Calculated properties

At the LDA level, the Al4RhRu3(100) surface in I4/mmm (8.4 Å thick film) shows a mean density of states in a window of roughly ±0.2 eV centred on EF of 0.746 states/eV per atom. In the lab, undoped WZn3N4 (Pmn21) shows a band gap of 4.0 eV (powder, diffuse reflectance). At the r2SCAN level, the Ta(W) defect in WZn3N4 in Pmn21 (1 in every 4 substituted) shows a computed largest energy gap near the Fermi level of 2.964 eV and a computed gap between the highest occupied and lowest unoccupied levels of 0.000 eV. At the PBEsol level, a neutral Y-on-Pd antisite in YPd2Al in P63/mmc (32-atom cell, from the pure elements) shows an E_f of 2.71 eV. At the r2SCAN level, the Cd(In) defect (3-fold site) in In2AgBa2 in C2/m (1 in every 12 substituted) shows a mean density of states in a window of roughly ±0.4 eV centred on EF of 0.548 states/eV per atom.